DFT results

1. orthorhombic Ni2GaSb (Pmn21, No. 31): PBEsol D(E) averaged from about 0.2 eV below to about 0.2 eV above E_F 0.314 states/eV per atom
2. α-quartz SiO2 (P3221), (0001) surface, 5.5 Å film: PBEsol (remark: doubtful: the pseudopotential, basis or grid may have caused an error) ⟨d_NN⟩ 1.586 Å, minimum nearest-neighbour distance 1.530 Å
3. orthorhombic BiSbO4 (Cmmm, No. 65), neutral Bi-site vacancy, 24-atom cell: PBEsol (remark: doubtful: the moment doesn't fit the electron count, so bands are partly filled on this k-mesh) calculated largest eigenvalue gap in the neighborhood of the Fermi level 0.983 eV, calculated E_LUMO − E_HOMO 0.000 eV
4. B20 RuGe (P213), (001) surface, 4.9 Å film: HSE06 calculated bandgap 0.0 eV; vs lab value: bulk RuGe (B20 cubic, P213): band gap = 0.15 eV (ceramic, electrical resistivity)
5. Cu3Au-type Pt3Zn: PBE D(E) averaged from about 0.4 eV below to about 0.4 eV above E_F 0.748 states/eV per atom
6. orthorhombic Be2Mg3O5 (Imm2, No. 44): PBEsol density 2.978 g/cm^3, ⟨d_NN⟩ 1.765 Å, lattice constant a 3.041 Å, b-axis lattice constant 15.98 Å, cell parameter along the c axis 3.924 Å, average nearest-neighbor distance around Mg (CN = 4) 1.963 Å
7. TiSnTeSSe2, sheet: PBE ΔE_f -0.6 eV atom⁻¹
8. tetragonal ordered Si0.5Ge0.5C (P-4m2, No. 115), (100) surface plane, 7.9 Å film, hydrogen-capped: PBEsol surface formation energy with respect to the bulk and H2 molecules -0.202 J m-2
9. tetragonal HfSiO4 (I41/amd, No. 141), (110) surface plane, 9.2 Å film: LDA ⟨d_NN⟩ 1.705 Å, slab thickness d between the centres of the outermost atoms 8.783 Å, minimum nearest-neighbour distance 1.612 Å
10. hcp Pd (P63/mmc, No. 194): PBEsol lattice constant a 2.719 Å, cell parameter along the c axis 4.559 Å, density 12.10 g/cm^3, ⟨d_NN⟩ 2.719 Å, minimum nearest-neighbour distance 2.719 Å; vs lab value: Pd (Fm-3m): density = 12.02 g/cm³ (wrought metal)
11. monoclinic Hf2SnS2Se4 (Cm, No. 8): r2SCAN+D3(BJ) ΔE_f -1.2 eV atom⁻¹
12. rhombohedral TaSi4C5 (R3m, No. 160), B at the C position (site 5 of 5), 5% B: PBEsol lattice constant a 3.143 Å, cell parameter along the c axis 39.22 Å, average distance from the dopant site to its 4 nearest neighbors 1.950 Å, change in average atomic volume 1.043 %
13. orthorhombic FeAlF5 (Immm, No. 71), (100) surface plane, 7.2 Å film: RPBE net magnetic moment μ 0.6 Bohr magnetons per atom
14. monoclinic BaNCSCl (P21/m, No. 11), (010) surface plane, 4.6 Å film: PBEsol+D3 electron affinity (EA) 2.3 eV
15. monoclinic TiSnS4 (C2/m, No. 12), sheet, 1 layer: PBE+D3(BJ) electron affinity (EA) 6.3 eV
16. orthorhombic ordered Si0.75Ge0.25 (Imm2, No. 44), (010) surface plane, 19.3 Å film, hydrogen-capped: LDA (remark: doubtful: it includes the strain energy of another functional's geometry) surface formation energy with respect to the bulk and H2 molecules 0.102 J m-2
17. VNiSi (F-43m), neutral Ni interstitial, 24-atom cell: PBE (remark: doubtful) D(E) averaged from about 0.4 eV below to about 0.4 eV above E_F 0.957 states/eV per atom, DOS spin polarization near E_F 59.75 %
18. Pb5S3Se2 (Imm2), (100) surface, 6.4 Å film: PBE ⟨d_NN⟩ 2.699 Å, slab thickness d between the centres of the outermost atoms 4.308 Å, minimum nearest-neighbour distance 2.526 Å
19. InGaAl4P6 (C222): PBE+D3 (remark: doubtful) electron effective mass m* 0.36 m0
20. monoclinic ordered Ga0.75Al0.25N (Pm, No. 6), Pb at the Al position, 1 in 4: LDA calculated largest eigenvalue gap in the neighborhood of the Fermi level 1.453 eV, calculated E_LUMO − E_HOMO 0.000 eV; vs lab value: Ga0.75Al0.25N (alloy): optical gap = 4.2 eV (film, nanostructure, 10 K, approximate absorption edge, waveguide layer in GaN quantum dot heterostructure, photoluminescence excitation)
21. white tin (Sn): LDA mean atomic volume 27 Å3/atom; vs lab value: volume = 27.06 Å³/atom (298 K, diffraction)
22. triclinic Hf4S7O (P1, No. 1): SevenNet-l3i5 (machine-learned potential) bulk modulus 84 GPa
23. trigonal Nb2WCN2 (P3m1, No. 156), (11-20) surface plane, 7.4 Å film: r²SCAN WF 4.3 eV
24. monoclinic ordered Zr0.5Ti0.5H2 (C2/m, No. 12), Bi at the Zr position, 1 in 4: PBEsol D(E) averaged from about 0.4 eV below to about 0.4 eV above E_F 0.382 states/eV per atom